Computed values

Q: What does PET-OMat-S (machine-learned potential) give for Sc6NiTe2 (P-62m) (uniaxial [11-20] strain of -1.6%)?
A: The volume is 22 Å³ per atom.

Task: estimate the DFT (LDA) result for ScNbAs2 (P-6m2) (under 10 GPa pressure).
Answer: volume 17 Å³ per atom

Task: estimate the DFT-PBEsol result for Mg2TiSiO6 (R-3) (R-3-ordered, unlike-pair fraction 0%).
Answer: volume 10 Å³ per atom

Task: estimate the PET-OMat-S (machine-learned potential) result for KNa2BN2 (I4/mmm).
Answer: volume 16 Å³ per atom

Task: estimate the DFT-PBE result for SnSiGe2 (P-4m2) (-1% uniaxial strain along [100]).
Answer: volume 26 Å³ per atom

Task: estimate the PET-OMat-S (machine-learned potential) result for SrNiSnH (P4/nmm) ((100)-plane biaxial strain: -1.2%).
Answer: volume 20 Å³ per atom

Task: estimate the PET-OMat-S (machine-learned potential) result for ReFeB8 (C2/m).
Answer: volume 8 Å³ per atom

Task: estimate the DFT-PBE result for Ge3Si7 (Cm) ((100)-plane biaxial strain: -2%).
Answer: volume 21 Å³ per atom

Task: estimate the PET-OMat-S (machine-learned potential) result for KRbVF6 (F-43m).
Answer: volume 22 Å³ per atom

Q: What does DFT-PBE give for Mg4Cr3B5 (C2/m)?
A: The volume is 14 Å³ per atom.

Task: estimate the DFT-PBEsol result for Ge3Sn (P-3m1).
Answer: volume 26 Å³ per atom

Task: estimate the PET-OMat-S (machine-learned potential) result for LaYPt4Ga4 (P4mm) (under 8 GPa pressure).
Answer: volume 18 Å³ per atom

Task: estimate the DFT-PBEsol result for Sr4BiSb (Cmmm).
Answer: volume 37 Å³ per atom

Task: estimate the PET-OMat-S (machine-learned potential) result for Ag7Cd (Cmmm) (+2% biaxial strain in the (010) plane).
Answer: volume 18 Å³ per atom

Task: estimate the SevenNet-0 (machine-learned potential) result for NaSc2AuO4 (C2/m).
Answer: volume 14 Å³ per atom

Q: What does rigid-ion Morse (force field) give for Mg2ZnO3 (P-3m1)?
A: The volume is 9 Å³ per atom.

Task: estimate the MACE-MPA-0+D3(BJ) (machine-learned potential) result for Ce2SnPbO6 (R3).
Answer: volume 17 Å³ per atom

Q: What does MACE-MPA-0 (machine-learned potential) give for NbMoIr6 (P-6m2) (under 2.5 GPa pressure)?
A: The volume is 15 Å³ per atom.

Q: What does DFT-PBEsol give for Sr2TiSnO6 (Fm-3m) ((001)-plane biaxial strain: -2%)?
A: The volume is 12 Å³ per atom.

Measurements on unstrained RbMnSb (P4/nmm) find a volume of 31.60 Å³/atom (diffraction).
Q: What does SevenNet-0 (machine-learned potential) give for RbMnSb (P4/nmm) ((001)-plane biaxial strain: -1.5%)?
A: The volume is 33 Å³ per atom.

Q: What does MACE-MPA-0 (machine-learned potential) give for InGa2AlSb4 (P1)?
A: The volume is 31 Å³ per atom.

Q: What does PET-OMat-S (machine-learned potential) give for Co2Ni2SiGe (Pm)?
A: The volume is 11 Å³ per atom.

Measurements on unstrained Fe (Im-3m) find a volume of 11.77 Å³/atom (300 K, diffraction).
Q: What does SevenNet-0 (machine-learned potential) give for hcp Fe (P63/mmc) (+1.5% biaxial strain in the (10-10) plane)?
A: The volume is 10 Å³ per atom.

Task: estimate the LAK result for PbTaSbO6 (F-43m).
Answer: volume 14 Å³ per atom

Q: What does PET-OMat-S (machine-learned potential) give for TiCr3O6 (R3)?
A: The volume is 11 Å³ per atom.

Task: estimate the DFT-PBE result for Ta4NbN5 (Amm2) ((001)-plane biaxial strain: -2%).
Answer: volume 11 Å³ per atom

Task: estimate the WC result for ScInN2 (R-3m) ((0001)-plane biaxial strain: +1.2%).
Answer: volume 12 Å³ per atom

Task: estimate the rev-vdW-DF2 result for PbSiCSn (P3m1) (under 8 GPa pressure).
Answer: volume 18 Å³ per atom

When SnO2 (P42/mnm) is measured, the volume is 11.92 Å³/atom (diffraction).
Task: estimate the DFT-PBEsol result for anatase-type SnO2 (remark: doubtful: the pseudopotential, basis or grid may have caused an error).
Answer: volume 14 Å³ per atom

Task: estimate the DFT-PBEsol result for TiW3Co8 (P-4m2).
Answer: volume 12 Å³ per atom

Task: estimate the DFT-PBEsol result for Pd2CuSn (P-6m2).
Answer: volume 18 Å³ per atom

As measured, Ca3NBi (Pm-3m) has a volume of 23.36 Å³/atom (diffraction).
Task: estimate the DFT-PBEsol result for cubic antiperovskite Ca3NBi.
Answer: volume 23 Å³ per atom